First-principles data

Calculations on cubic ThGa (space group Pm-3m, No. 221) with rVV10+SOC yield a cell volume per atom of 26 Å^3/atom. In the lab, ThGa (Pnma) shows a volume of 25.58 Å³/atom (diffraction).

Calculations on InCuSe (space group Cmme) with SevenNet-l3i5 (machine-learned potential) yield a cell volume per atom of 32 Å^3/atom. Measurements on InCuSe (F-43m) find a volume of 16.16 Å³/atom (diffraction).

Calculations on orthorhombic LiH2N (space group Pccn, No. 56) with PBE+D3(BJ) yield a cell volume per atom of 7 Å^3/atom. Experimentally, LiH2N (I-4) has a volume of 8.13 Å³/atom (diffraction).

Calculations on Ge2As2Te5 (space group P-3m1) with rev-vdW-DF2 yield a cell volume per atom of 28 Å^3/atom.

Calculations on trigonal LiAg (space group P3m1, No. 156) (uniaxial strain ε = +1% along [11-20]) with PBE yield a cell volume per atom of 18 Å^3/atom. Experiment gives unstrained LiAg (Pm-3m) a volume of 15.90 Å³/atom (diffraction).

With PBE, we obtain for 2H-YCuO2 (space group P63/mmc) (at 3 GPa) a cell volume per atom of 15 Å^3/atom.

Calculations on rocksalt silver fluoride with r2SCAN yield a cell volume per atom of 15 Å^3/atom. In experiments on AgF (Fm-3m), the volume is 14.89 Å³/atom (diffraction).

With r2SCAN+D3(BJ), we obtain for hexagonal zinc germanium nitride (space group P-6m2, No. 187) a cell volume per atom of 13 Å^3/atom. In the lab, ZnGeN2 (Pna21) shows a volume of 11.40 Å³/atom (diffraction).

Calculations on orthorhombic AgNiO4 (space group Amm2, No. 38) with PBEsol yield a cell volume per atom of 10 Å^3/atom.

With LDA, we obtain for hexagonal lead sulfide (space group P6_3mc, No. 186) a cell volume per atom of 25 Å^3/atom. In the lab, PbS (Fm-3m) shows a volume of 26.06 Å³/atom (250 K, diffraction).

With PBE, we obtain for trigonal GeSiC2 (space group P3m1, No. 156) a cell volume per atom of 11 Å^3/atom.

Calculations on orthorhombic Pb4Zr2Sb2O13 (space group Imm2, No. 44) with PBEsol yield a cell volume per atom of 14 Å^3/atom.